{"formula": "Pd2Cd", "sg": "P63/mmc", "xc": "PET-OMat-S (machine-learned potential)", "atomic volume [Å3/atom]": 17.0}
{"formula": "BaSi4O9", "sg": "C2", "xc": "HSE06", "E_f [eV per atom]": -2.92}
{"formula": "Zr4NO", "sg": "I41md", "xc": "PBEsol", "remark": "doubtful: the average over energy may be far from the value at the Fermi level itself, and can even change the other way", "N(E) within ~0.4 eV of EF [states/eV per atom]": 0.493}
{"formula": "WPd2Au", "sg": "R-3m", "xc": "HSE06", "calculated bandgap energy [eV]": 0.00}
{"formula": "Fe2TlSe2", "sg": "I4/mmm", "xc": "revTPSS", "E_f [eV per atom]": -0.22}
{"formula": "Ruddlesden-Popper Ba2SnO4", "xc": "HSE06", "atomic volume [Å3/atom]": 16.3, "experiment": "volume = 16.17 Å³/atom (diffraction)"}
{"formula": "Pb3CdSe2Te2", "sg": "R-3m", "case": "ε_biax = +0.75% in the (11-20) plane", "xc": "HSE06", "calculated bandgap energy [eV]": 1.02}
{"formula": "UWB4", "sg": "Cmmm", "xc": "LDA", "remark": "doubtful: the average over energy may be far from the value at the Fermi level itself, and can even change the other way", "N(E) within ~0.4 eV of EF [states/eV per atom]": 0.825}
{"formula": "CoRh3Sb4P4", "sg": "P1", "xc": "MACE-MPA-0 (machine-learned potential)", "remark": "without LO-TO splitting", "highest phonon wavenumber at q = 0 (without LO–TO splitting) [1/cm]": 359}
{"formula": "AuAg", "sg": "P21/m", "xc": "PBEsol", "E_f [eV per atom]": -0.05, "experiment": "Ag0.5Au0.5 (alloy, Fm-3m): formation enthalpy = -0.95 kcal/mol, or -0.0412 eV/atom (solid solution)"}
{"formula": "Hf3PO", "sg": "Cmcm", "case": "in the unit cell of Hf3PN", "xc": "PBEsol", "ΘD (elastic) [K]": 361.1}
{"formula": "Nb2WMoSe8", "sg": "Pmm2", "xc": "r2SCAN+D3(BJ)", "atomic volume [Å3/atom]": 21.3}
{"formula": "CaHfPb2O6", "sg": "P4mm", "case": "in the unit cell of BaHfPb2O6", "xc": "HSE06", "average nearest-neighbor distance ⟨dNN⟩ [Å]": 2.154}
{"formula": "Ga4Al4AsPSb6", "sg": "Cm", "case": "at 3 GPa", "xc": "MS-PBEl", "N(E) within ~0.4 eV of EF [states/eV per atom]": 0.043}
{"formula": "LaFeC2", "sg": "Cc", "xc": "HSE06", "maximum spin magnetic moment on a single atom [μ_B]": 1.956}
{"formula": "ordered Ti2IrSi1.5Ge0.5", "sg": "Imma", "xc": "r2SCAN+SOC", "N(E) within ~0.4 eV of EF [states/eV per atom]": 0.496}
{"formula": "Hf3CdC2", "sg": "P63/mmc", "case": "ε_biax = +2.4% in the (11-20) plane, all other strains zero", "xc": "r2SCAN", "remark": "doubtful", "ΔE vs. the undeformed cell [meV per atom]": 18.93}
{"formula": "Mg2PdO4", "sg": "Cmmm", "xc": "PBEsol", "directionally averaged hole effective mass (harmonic mean) [m0]": 1.865}
{"formula": "V2MoIr9", "sg": "P4/mmm", "xc": "PBEsol", "N(E) within ~0.4 eV of EF [states/eV per atom]": 0.729, "G_VRH [GPa]": 236.9, "isotropic Young's modulus in the Voigt–Reuss–Hill (VRH) scheme [GPa]": 582.5, "elastic tensor component C11 [GPa]": 602.9, "elastic tensor component C12 [GPa]": 237.9, "elastic tensor component C13 [GPa]": 235.7}
{"formula": "TaHf2S2Se4", "sg": "Cm", "xc": "vdW-DF3-opt1", "N(E) within ~0.2 eV of EF [states/eV per atom]": 0.385}
{"formula": "KLiTlAs", "sg": "R3m", "xc": "PBEsol", "me* [m0]": 0.30}
{"formula": "TiW3Si2C6", "sg": "P3m1", "xc": "MACE-MPA-0 (machine-learned potential)", "E_f [eV per atom]": 0.16}
{"formula": "W2SSe2Te", "sg": "P3m1", "case": "+0.8% biaxial strain in the (0001) plane", "xc": "GW (G0W0 from r2SCAN)", "calculated direct band gap [eV]": 1.266}
{"formula": "V3In", "sg": "P4/mmm", "xc": "r2SCAN", "N(E) within ~0.2 eV of EF [states/eV per atom]": 0.656, "⟨vF⟩ [10⁵ m/s]": 2.769, "G_VRH [GPa]": 74.95, "isotropic Young's modulus in the Voigt–Reuss–Hill (VRH) scheme [GPa]": 193.1, "elastic tensor component C11 [GPa]": 259.5, "elastic tensor component C12 [GPa]": 99.31}
{"formula": "MoPtGa", "sg": "Cmmm", "xc": "OFR2", "calculated bandgap energy [eV]": 0.00}
{"formula": "BeO", "sg": "P42/mnm", "case": "ε_biax = +3% in the (100) plane", "xc": "PBEsol", "atomic volume [Å3/atom]": 7.4, "experiment": "unstrained BeO (P42/mnm): volume = 6.97 Å³/atom (diffraction)"}
{"formula": "NbTa2SiC4", "sg": "P3m1", "xc": "PBEsol", "elastic tensor component C33 [GPa]": 334.8, "elastic tensor component C44 [GPa]": 56.15, "Poisson's ratio (Hill)": 0.339, "longitudinal sound velocity vl (polycrystalline) [km/s]": 6.092, "transverse elastic wave velocity in the polycrystal [km/s]": 3.007, "ΘD (elastic) [K]": 427.9}
{"formula": "Ca3Ag2Zn2P4", "sg": "P-3m1", "xc": "v2-sregTM", "N(E) within ~0.4 eV of EF [states/eV per atom]": 0.085}
{"formula": "Ta2IrO6", "sg": "P-3m1", "xc": "r2SCAN+rVV10", "N(E) within ~0.2 eV of EF [states/eV per atom]": 0.489}
{"formula": "ordered Mg0.5Zn0.375Cd0.125Se", "sg": "C2", "xc": "PBEsol", "atomic volume [Å3/atom]": 24.9}
{"formula": "ordered Al0.5Ga0.5N", "sg": "P3m1", "case": "P3m1 atomic arrangement with 25% mixed pairs", "xc": "r2SCAN0", "calculated bandgap energy [eV]": 5.14}
{"formula": "ZrTaSi", "sg": "P-62m", "xc": "PBEsol", "N(E) within ~0.2 eV of EF [states/eV per atom]": 0.933}